Q: What does AM05 give for ZnSO4·7H2O (P212121, No. 19)?
A: The polycrystalline shear modulus G is 12.6 GPa, the E (polycrystalline average) is 32.3 GPa, the Poisson's ratio of a randomly oriented polycrystal is 0.285, the second-order elastic constant C11 is 41.4 GPa, the second-order elastic constant C12 is 19.2 GPa and the second-order elastic constant C13 is 17.1 GPa.

Q: What does r2SCAN+D3 give for A15 GeV3 (Pm-3n, No. 223)?
A: The polycrystalline shear modulus G is 71.4 GPa, the E (polycrystalline average) is 192 GPa, the Poisson's ratio of a randomly oriented polycrystal is 0.343, the second-order elastic constant C11 is 318 GPa, the second-order elastic constant C12 is 146 GPa and the second-order elastic constant C13 is 146 GPa.
Experimentally, GeV3 (Pm-3n) has a C11 of 297 GPa and a C12 of 104.2 GPa (single crystal, 300 K, ultrasonic pulse technique).

Q: What does r2SCAN+D4 give for bcc tungsten?
A: The polycrystalline shear modulus G is 165 GPa, the E (polycrystalline average) is 424 GPa, the Poisson's ratio of a randomly oriented polycrystal is 0.284, the second-order elastic constant C11 is 565 GPa, the second-order elastic constant C12 is 207 GPa and the second-order elastic constant C13 is 207 GPa.
Experiment gives it a shear modulus of 150 GPa (approximate), a Young's modulus of 407 GPa (bcc, 293 K), a Poisson's ratio of 0.28 (bcc), a C11 of 533 GPa (bcc) and a C12 of 204.37 GPa (cubic, single crystal, 297 K).

Task: estimate the B3LYP result for chalcopyrite zinc germanium phosphide.
Answer: polycrystalline shear modulus G 52.6 GPa, E (polycrystalline average) 127 GPa, Poisson's ratio of a randomly oriented polycrystal 0.210, second-order elastic constant C11 123 GPa, second-order elastic constant C12 46.6 GPa and second-order elastic constant C13 48.9 GPa

Q: What does r2SCAN+rVV10 give for rock-salt ytterbium telluride?
A: The polycrystalline shear modulus G is 32.9 GPa, the E (polycrystalline average) is 79.3 GPa, the Poisson's ratio of a randomly oriented polycrystal is 0.206, the second-order elastic constant C11 is 121 GPa, the second-order elastic constant C12 is 6.8 GPa and the second-order elastic constant C13 is 6.8 GPa.

Q: What does BLYP give for TiBe12 (I4/mmm)?
A: The polycrystalline shear modulus G is 124 GPa, the E (polycrystalline average) is 278 GPa, the Poisson's ratio of a randomly oriented polycrystal is 0.123, the second-order elastic constant C11 is 334 GPa, the second-order elastic constant C12 is 4.3 GPa and the second-order elastic constant C13 is 40.1 GPa.
Experimentally, it has a shear modulus of 128 GPa (D2b), a Young's modulus of 282 GPa (D2b) and a Poisson's ratio of 0.099 (D2b).

Q: What does AM05 give for Cr2O3 (R-3c)?
A: The polycrystalline shear modulus G is 95.2 GPa, the E (polycrystalline average) is 248 GPa, the Poisson's ratio of a randomly oriented polycrystal is 0.304, the second-order elastic constant C11 is 290 GPa, the second-order elastic constant C12 is 131 GPa and the second-order elastic constant C13 is 185 GPa.
In experiments on it, the shear modulus is 123.2 GPa (α-Al2O3 type (trigonal), single crystal, 293 K, Hill average, ultrasonic pulse), the Young's modulus is 283 GPa (bulk oxide), the Poisson's ratio is 0.276 (α-Al2O3 type (trigonal), single crystal, 293 K, Hill average, ultrasonic pulse), the C11 is 374 GPa (eskolaite, 298 K), the C12 is 148 GPa (eskolaite, 298 K) and the C13 is 175 GPa (single crystal).

Q: What does AM05 give for calcium titanium silicate (C2/c, No. 15)?
A: The polycrystalline shear modulus G is 72.7 GPa, the E (polycrystalline average) is 183 GPa, the Poisson's ratio of a randomly oriented polycrystal is 0.255, the second-order elastic constant C11 is 181 GPa, the second-order elastic constant C12 is 75.4 GPa and the second-order elastic constant C13 is 58.9 GPa.

Task: estimate the DFT (r2SCAN) result for rock-salt CsH (Fm-3m).
Answer: polycrystalline shear modulus G 6.64 GPa, E (polycrystalline average) 16.2 GPa, Poisson's ratio of a randomly oriented polycrystal 0.221, second-order elastic constant C11 24.7 GPa and second-order elastic constant C33 24.7 GPa

Q: What does r2SCAN+D4 give for ceria (CeO2) (Fm-3m)?
A: The polycrystalline shear modulus G is 80.0 GPa, the E (polycrystalline average) is 211 GPa, the Poisson's ratio of a randomly oriented polycrystal is 0.319, the second-order elastic constant C11 is 368 GPa, the second-order elastic constant C12 is 107 GPa and the second-order elastic constant C13 is 107 GPa.
In experiments on it, the shear modulus is 82.7 GPa (cubic fluorite, ceramic, ultrasonic shear sound speed and XRD density), the Young's modulus is 200 GPa (ceramic, 297 K), the Poisson's ratio is 0.3 (fluorite, 298 K), the C11 is 403 GPa (fluorite, single crystal, 298 K) and the C12 is 105 GPa (fluorite, single crystal, 298 K).

Task: estimate the DFT (LDA) result for Cs2AgBiBr6 (Fm-3m).
Answer: polycrystalline shear modulus G 11.3 GPa, E (polycrystalline average) 30.4 GPa, Poisson's ratio of a randomly oriented polycrystal 0.346, second-order elastic constant C11 59.1 GPa, second-order elastic constant C12 20.0 GPa and second-order elastic constant C13 20.0 GPa
As measured, it has a Young's modulus of 22.6 GPa, a C11 of 44.52 GPa (single crystal, inelastic X-ray scattering) and a C12 of 19.4 GPa (single crystal, 293 K, Brillouin light scattering).

Task: estimate the PBE+D3 result for orthorhombic potassium sulfate.
Answer: polycrystalline shear modulus G 17.0 GPa, E (polycrystalline average) 43.4 GPa, Poisson's ratio of a randomly oriented polycrystal 0.277, second-order elastic constant C11 59.8 GPa, second-order elastic constant C12 21.8 GPa and second-order elastic constant C13 20.1 GPa
As measured, K2SO4 (Pnma) has a shear modulus of 17.4 GPa, a Young's modulus of 44.1 GPa and a Poisson's ratio of 0.27.

Task: estimate the PBE0 result for CSTi2 MAX phase.
Answer: polycrystalline shear modulus G 140 GPa, E (polycrystalline average) 341 GPa, Poisson's ratio of a randomly oriented polycrystal 0.215, second-order elastic constant C11 352 GPa, second-order elastic constant C12 128 GPa and second-order elastic constant C13 109 GPa
In experiments on CSTi2 (P63/mmc), the shear modulus is 128 GPa (hexagonal MAX phase, polycrystal, 298 K, sound velocities), the Young's modulus is 290 GPa (211 MAX phase) and the Poisson's ratio is 0.16 (ultrasonic pulse-echo sound velocities).

Task: estimate the revPBE+D3 result for zinc-blende indium phosphide (F-43m, No. 216).
Answer: polycrystalline shear modulus G 30.5 GPa, E (polycrystalline average) 79.3 GPa, Poisson's ratio of a randomly oriented polycrystal 0.301, second-order elastic constant C11 91.7 GPa, second-order elastic constant C12 53.5 GPa and second-order elastic constant C13 53.5 GPa
In the lab, it shows a shear modulus of 34.3 GPa (isotropic average of measured elastic constants), a Young's modulus of 89 GPa, a Poisson's ratio of 0.369 (zincblende, 300 K, stress and strain within {111} plane; derived from measured elastic constants, ultrasonic wave velocity), a C11 of 101 GPa and a C12 of 57.6 GPa (single crystal, 298 K).

Q: What does vdW-DF2 give for matlockite-type BaClF (P4/nmm)?
A: The polycrystalline shear modulus G is 19.0 GPa, the E (polycrystalline average) is 49.7 GPa, the Poisson's ratio of a randomly oriented polycrystal is 0.308, the second-order elastic constant C11 is 70.5 GPa, the second-order elastic constant C12 is 24.3 GPa and the second-order elastic constant C13 is 34.1 GPa.
Measurements on it find a C11 of 71.9 GPa (sound velocities), a C12 of 28.2 GPa (sound velocities) and a C13 of 31.9 GPa (sound velocities).

Q: What does HSEsol give for lithium azide (C2/m, No. 12)?
A: The polycrystalline shear modulus G is 18.6 GPa, the E (polycrystalline average) is 48.1 GPa, the Poisson's ratio of a randomly oriented polycrystal is 0.293, the second-order elastic constant C11 is 72.7 GPa, the second-order elastic constant C12 is 21.3 GPa and the second-order elastic constant C13 is 15.7 GPa.